Calculated properties

Task: estimate the r2SCAN+D4 result for Si₂Te₃ (R-3m, rhombohedral).
Answer: modulus of elasticity in shear 12 GPa and Young's modulus E 32 GPa

Task: estimate the Boltzmann equation in the hybrid HSE06 result for Sr2CuO2F2 (I4/mmm) (remark: without scattering by spins).
Answer: HSE06 Boltzmann-transport lattice thermal conductivity anisotropy (highest/lowest direction) at 300 K 1.81, LTC in the most thermally resistive direction at 300 K from the phonon Boltzmann equation at the HSE06 level 4.41 W/(m K) and average lattice thermal conductivity at 300 K from the Boltzmann transport equation (HSE06) 6.79 W/(m K)

Task: estimate the r2SCAN with independent particles and r2SCANh's gap, at 589 nm result for Ca₇(CN₂)₃F₈ (C2/m, monoclinic) (gap: own, wavelength: 589, thickness: 500).
Answer: n at 589 nm (for ħω < direct Eg) 1.69 and birefringence at 589 nm (if below the direct band gap) 0.342

Q: What does DFT (r2SCAN) give for TiGeO4 (P21/c)?
A: The total magnetic moment per atom is 0.0 μ_B/atom.

Task: estimate the DFT (r2SCAN) result for KCaAu₁₀ (Pmmm, orthorhombic).
Answer: plasma energy ħω_p (r2SCAN) 5.90 eV, ρ(300 K) for 8 nm × 8 nm wire from r2SCAN 16.2 micro-ohm cm, r2SCAN electron-phonon resistivity at 77 K in the Ziman approximation 3.12 micro-ohm cm, electron transport lifetime τtr at 300 K (Drude model, r2SCAN) 10.5 fs, temperature coefficient of the phonon-limited resistivity at 300 K in r2SCAN 0.338 % per K and resistivity anisotropy ρ_max/ρ_min (r2SCAN) 2.59

Q: What does DFT (r2SCAN) give for MnNi₂Al₃ (P4/mmm, tetragonal)?
A: The modulus of elasticity in shear is 79 GPa and the Young's modulus E is 196 GPa.

Q: What does DFT (r2SCAN) give for GeSi (P21)?
A: The r2SCAN phonon thermal conductivity in the a direction at 300 K from Boltzmann transport theory is 31.08 W/(m K), the b-axis lattice thermal conductivity at 300 K from the Boltzmann transport equation with r2SCAN is 34.90 W/(m K), the r2SCAN BTE lattice thermal conductivity along c at 300 K is 32.60 W/(m K), the mean free path above which phonons carry half of the heat at 300 K (Boltzmann transport, r²SCAN) is 719.6 nm, the directionally averaged lattice thermal conductivity κl at 300 K for a monoisotopic composition (Peierls–Boltzmann equation, r2SCAN) is 35.56 W/(m K) and the four-phonon (4ph) share of scattering among the phonons responsible for heat transport at 300 K from the Peierls–Boltzmann equation in r2SCAN is 5.3 %.

Q: What does DFT (r2SCAN) give for NiBe₃ (I4/mmm, tetragonal)?
A: The total magnetic moment per atom is 0.0 μ_B/atom.

Task: estimate the DFT (r2SCAN) result for RuBO₃ (R-3c, rhombohedral) (temperature: 300) (remark: without scattering by spins).
Answer: LTC in the direction of easiest heat flow at 300 K from the phonon Boltzmann equation at the r2SCAN level 50.79 W/(m K), directionally averaged lattice thermal conductivity κl at 300 K for a monoisotopic composition (Peierls–Boltzmann equation, r2SCAN) 52.17 W/(m K), r2SCAN phonon thermal conductivity in the a direction at 300 K from Boltzmann transport theory 50.79 W/(m K), b-axis lattice thermal conductivity at 300 K from the Boltzmann transport equation with r2SCAN 50.79 W/(m K) and r2SCAN BTE lattice thermal conductivity along c at 300 K 46.50 W/(m K)

Q: What does r2SCAN, with independent particles give for K₁₄TlY₁₀Sc₅S₃₀ (C2, monoclinic) (gap: own, wavelength: 193, period: 100, width: 30, height: 150)?
A: The thin-film refractive index (n) at λ = 193 nm is 2.15 and the extinction coefficient κ of the film at a wavelength of 193 nm is 1.34.

Task: estimate the DFT (r2SCAN) result for NaInSn₃Ge₂ (C2, monoclinic).
Answer: modulus of elasticity in shear 24 GPa and Young's modulus E 60 GPa

Q: What does DFT (r2SCAN) give for TiMoRe₂ (P4/mmm, tetragonal)?
A: The mass per unit volume is 14.22 g/cm³, the decomposition energy ΔEd (compound minus competing phases) is 11 meV per atom, the atomisation energy per atom is 6.68 eV/atom and the DOS(EF) is 0.36 per eV per atom.

Q: What does r2SCANh give for LaHfTaO₆ (P312, trigonal)?
A: The total magnetic moment per atom is 0.0 μ_B/atom.

Q: What does DFT (r2SCAN) give for Ta₂VN₅ (Cmcm, orthorhombic)?
A: The modulus of elasticity in shear is 87 GPa and the Young's modulus E is 231 GPa.

Task: estimate the r2SCAN, Reuss's bound at 300 K result for ZrSnO₄ (Pmmm, orthorhombic).
Answer: r2SCAN-calculated K_Reuss at 300 K 198.9 GPa

Q: What does DFT (r2SCAN) give for Rb3KPt3Si12P8 (Pm-3n)?
A: The total magnetic moment per atom is 0.0 μ_B/atom.

Experiment gives Li2Si2O5 (Ccc2) a formation enthalpy of -2560 kJ/mol (powder, 298.15 K, hydrofluoric acid solution calorimetry).
Q: What does DFT (r2SCAN) give for Li₂Si₂O₅ (Aem2, orthorhombic)?
A: The enthalpy of formation is -2.8 eV/atom.

Q: What does DFT (r2SCAN) give for MnFeNS (Pna21)?
A: The total magnetic moment per atom is 0.0 μ_B/atom.

Task: estimate the DFT (r2SCAN) result for BiScGeTe₄ (Pnma, orthorhombic).
Answer: total magnetic moment per atom 0.0 μ_B/atom

Q: What does r2SCAN+rVV10, from the Fermi surface give for Mg2AgBi2 (C2/m)?
A: The ⟨ħω_p⟩ is 4.18 eV.

Experimentally, HfO2 (P21/c) has a formation enthalpy of -1145 kJ/mol (298 K, Barin thermochemical tables).
Task: estimate the DFT (PBEsol) result for HfO₂ (P4₂/nmc, tetragonal).
Answer: enthalpy of formation -3.5 eV/atom

Q: What does r2SCAN+rVV10 give for the (001) surface of CsIn₃Sb₂Te₂ (I-4m2, tetragonal)?
A: The ionization potential (IP) is 2.2 eV.

Q: What does DFT (PBEsol) give for Sc₄Si₇ (P-6m2, hexagonal)?
A: The modulus of elasticity in shear is 60 GPa and the Young's modulus E is 151 GPa.

Q: What does DFT (r2SCAN) give for Al₃SiP₂ON₇ (Pm, monoclinic)?
A: The calculated E_gap is 3.0 eV.

Task: estimate the DFT (r2SCAN) result for HfSnO₄ (P2/c, monoclinic) (temperature: 300).
Answer: r2SCAN BTE lattice thermal conductivity along c at 300 K 17.93 W/(m K)

Q: What does Boltzmann equation in PET-MAD, on a structure that the potential relaxed and DFT didn't give for CaV₂O₅ (Pmmn, orthorhombic) (temperature: 300)?
A: The average lattice thermal conductivity at 300 K from the Boltzmann transport equation with a machine-learned potential is 5.13 W/(m K), the largest principal value of the lattice thermal conductivity tensor at 300 K (machine learning interatomic potential, phonon BTE) is 6.85 W/(m K), the smallest principal value of the MLIP-based BTE lattice thermal conductivity tensor at 300 K is 3.77 W/(m K), the κph anisotropy ratio (max/min, 300 K, MLFF + BTE) is 1.81, the mean phonon thermal conductivity κph at 300 K for isotopically pure material (Boltzmann transport, machine-learned force field) is 5.15 W/(m K) and the average phonon linewidth as a percentage of frequency at 300 K from a BTE calculation with a machine learning potential (MLP) is 2.05 %.

Q: What does optB86b-vdW give for BaSe₂ (P6₃/mmc, hexagonal)?
A: The calculated E_gap is 1.3 eV.

Task: estimate the an index that was given by hand result for ordered Sn₀.₁₂₅Ge₀.₇₅Si₀.₁₂₅ (I-42m, tetragonal) (gap: HSE06, wavelength: 365, period: 100, width: 30, height: 150) (remark: with an index that was given by hand).
Answer: extinction ratio of the wire grid at 365 nm 65.7 dB, WGP transmittance at 365 nm 57 %, thin-film refractive index (n) at λ = 365 nm 4.07 and extinction coefficient κ of the film at a wavelength of 365 nm 2.50

Task: estimate the DFT (r2SCAN) result for CuMgHg₂GaTe₅ (C2, monoclinic) (temperature: 300).
Answer: LTC in the direction of easiest heat flow at 300 K from the phonon Boltzmann equation at the r2SCAN level 0.85 W/(m K), directionally averaged lattice thermal conductivity κl at 300 K for a monoisotopic composition (Peierls–Boltzmann equation, r2SCAN) 0.67 W/(m K), four-phonon (4ph) share of scattering among the phonons responsible for heat transport at 300 K from the Peierls–Boltzmann equation in r2SCAN 36.4 %, mean free path above which phonons carry half of the heat at 300 K (Boltzmann transport, r²SCAN) 6.8 nm, r2SCAN phonon thermal conductivity in the a direction at 300 K from Boltzmann transport theory 0.78 W/(m K) and b-axis lattice thermal conductivity at 300 K from the Boltzmann transport equation with r2SCAN 0.34 W/(m K)

Measurements on Sc2O3 (cubic, Ia-3) find a thermal conductivity of 18 W/(m K).
Q: What does hybrid DFT (HSE06) give for Sc2O3 (R-3c) (temperature: 300)?
A: The largest eigenvalue of the κl tensor at 300 K (HSE06 + BTE) is 15.81 W/(m K), the HSE06-BTE average κ_lat at 300 K with no isotope scattering is 15.79 W/(m K), the τ_4ph⁻¹/τ_tot⁻¹ for heat-carrying phonons at T = 300 K (HSE06, Boltzmann equation) is 3.5 %, the Λ at κ_cum/κL = 0.5 (HSE06 phonon BTE, 300 K) is 49.9 nm, the 300 K lattice thermal conductivity (LTC) along a from the Peierls–Boltzmann equation using HSE06 is 15.77 W/(m K) and the phononic thermal conductivity κph parallel to the crystallographic b axis at 300 K from the BTE at the HSE06 level is 15.77 W/(m K).

Task: estimate the DFT (r2SCAN) result for Ta₆O₇ (Fm-3m, cubic).
Answer: enthalpy of formation -2.2 eV/atom

Task: estimate the DFT (r2SCAN) result for NaLi₅Zn₃Se₃S₃ (P31m, trigonal).
Answer: piezoelectric d coefficient for hydrostatic loading 15.6 pC/N, lowest eigenvalue of the piezoelectric strain tensor d_3jk (field along polar axis 3) -0.4 pC/N, highest piezoelectric charge constant in shear 49.3 pC/N and max. thickness-shear k² 20.4 %